First-principles data

compound; space group; system; measured; method; remark; result
tetragonal Ga₇As₆N; I4̄m2; -; -; r2SCAN meta-GGA; -; theoretical Eg (direct) 0.545 eV
Mg2ScTaO6; R3; +1.5% biaxial strain in the (0001) plane; -; MACE-MPA-0 (machine-learned potential); -; average volume per atom 12 Å^3/atom
monoclinic V₂HgO₆; C2/m; -; V2HgO6 (Pbca): volume 11.81 Å³/atom (diffraction); r2SCAN+rVV10; -; average volume per atom 12 Å^3/atom
monoclinic Al₃GaP₃Sb; Cm; -; -; DFT (PBEsol); -; frequency of the lowest Γ-point optical mode (negative values denote imaginary frequencies) 56.46 1/cm
hexagonal SnPd; P6₃/mmc; -; -; BLYP; -; frequency of the lowest Γ-point optical mode (negative values denote imaginary frequencies) 85.09 1/cm
InAlO3; R3m; -; -; DD-PBE0; -; theoretical Eg (direct) 4.848 eV
tetragonal AlPN₂; P4̄m2; lattice fixed to that of AlBN₂; -; vdW-DF-C09; -; "electronic density of states near the Fermi level (within about 0.2 eV) 0.326 states/eV per atom; mean Fermi speed 6.104 10⁵ m/s"
rhombohedral Ga₅In₂P₇; R3m; -; -; MACE-MPA-0+D3(BJ) (machine-learned potential); -; frequency of the lowest Γ-point optical mode (negative values denote imaginary frequencies) 35.26 1/cm
rhombohedral PtN₂O₂; R3̄m; -; -; DFT-LDA; "doubtful: it relaxed to a cell whose proportions differ from the given one's by over 8%; without LO-TO splitting"; ω_max(Γ) 2384 1/cm
AgGaGeSe4; I-4; -; Ag0.5Ga0.5Ge0.5Se2 (alloy, I-42d): band gap 1.86 eV; r2SCAN+D3(BJ)-ATM; -; theoretical band-gap energy 1.7 eV
Ga2AlP2As; Imm2; +3% biaxial strain in the (010) plane; -; DFT-LDA; -; theoretical Eg (direct) 1.023 eV
orthorhombic AlGaZnSc; Pmmm; -; -; DFT-LDA; -; average volume per atom 16 Å^3/atom
NbMoN; P4/nmm; -1% biaxial strain in the (001) plane; -; r2SCAN+rVV10; -; "electronic density of states near the Fermi level (within about 0.2 eV) 0.275 states/eV per atom; ΔE vs. the undeformed cell 5.525 meV per atom; average in-plane stress (tensile positive) -7.139 GPa"
triclinic Bi₃Ga₃Te₄Se₂; P1̄; -; -; Hartree-Fock; doubtful; theoretical band-gap energy 3.7 eV
C40 VSi₂; -; -; -; HISS; -; frequency of the lowest Γ-point optical mode (negative values denote imaginary frequencies) 170.1 1/cm
tetragonal ZnRu₃V₂; P4/mmm; uniaxially strained by -1.6% along [001]; -; PET-OMAD-S (machine-learned potential); -; frequency of the lowest Γ-point optical mode (negative values denote imaginary frequencies) 115.1 1/cm
hexagonal SnZr₆Al; P6̄m2; -; -; DFT (PBEsol); -; E_form -0.4 eV atom⁻¹
orthorhombic Ga₄NP₂As; Amm2; -; -; DFT (PBEsol); -; E_form -0.2 eV atom⁻¹
MgCd2ZnTe4; Cm; -; -; SCAN; -; electron effective mass 0.11 mₑ
monoclinic Ge₅C; P2₁; uniaxially strained by +4.5% along [010]; -; HISS; doubtful: it relaxed to a cell whose proportions differ from the given one's by over 8%; average volume per atom 17 Å^3/atom
cubic VAlO₄; F4̄3m; -; -; DFT (PBEsol); -; K0 100 GPa
tetragonal AuRbS₂; P4/mbm; -; -; HSEsol; -; theoretical band-gap energy 2.1 eV
cubic CuLiTe; F4̄3m; -; -; HSE06 hybrid DFT; -; theoretical band-gap energy 2.1 eV
tetragonal Mn₄BC; I422; -; -; PET-OMat-S (machine-learned potential); -; average volume per atom 9 Å^3/atom